DFT results

Crystal; Symmetry; experiment; Method; Remark; Theoretical bandgap energy [eV]
LaCoAl3; I4mm, no. 107; -; r2SCAN; -; 0.00
Sr2BC2N2(CN); P1, no. 1; -; r2SCAN; -; 0.97
AgCuIn2Te4; I-4; -; HSEsol; -; 0.99
InTaF6; Fm-3m, no. 225; -; HSE06; -; 5.26
Y2MgGeO6; P21/c; -; HSE06; -; 6.72
BaBeSi2Te6; C2, no. 5; -; HSEsol; -; 1.22
Nd2NiPtO6; P2_1/c, no. 14; -; r²SCAN+U; 4f levels left out; 2.26
NiFe2TiO6; R3, no. 146; -; HSE06; -; 3.07
SrCu2As2; I4/mmm, no. 139; band gap = 0 eV (metallic, no gap); HSE06; -; 0.00
Li4GeO3(O2); Pm, no. 6; -; r2SCAN; -; 2.70
LiBaAsP6; R3, no. 146; -; HSE06; -; 2.64
Tl2PoSe4; C2/m, no. 12; -; r²SCAN+rVV10; -; 0.59
CaZrF6; Cmcm, no. 63; -; HSE06; -; 9.21
NaBi3O4Cl2; Amm2, no. 38; NaBi3O4Cl2 (alloy, I4/mmm): band gap = 3.04 eV (UV-vis diffuse reflectance); r2SCAN; -; 2.98
Sr7S2Br10; Pm, no. 6; -; HSE06; -; 3.60
LuHfF7; P2_1, no. 4; -; TASK; -; 8.27
Cs2NaMoF6; Fm-3m, no. 225; -; r²SCANh; -; 4.24
rhombohedral YOCl; -; -; HSE06; -; 5.77
AuPSe; R-3, no. 148; -; HSE06; -; 1.76
KTi3Cl6; P-31m, no. 162; -; r²SCANh; -; 0.66
Lu3GaO6; Cmc2_1, no. 36; -; LDA; -; 3.38
NaVO2F2; P2_1, no. 4; -; r2SCAN; -; 2.62
Li2ScInBr6; P-3, no. 147; -; HSE06; -; 3.45
Ba2OTe; P4/nmm, no. 129; optical gap = 2.93 eV (for light polarised perpendicular to c, at an unstated temperature, by optical absorption, on a thin flake of a single crystal); GW (G0W0@HSE06); -; 3.45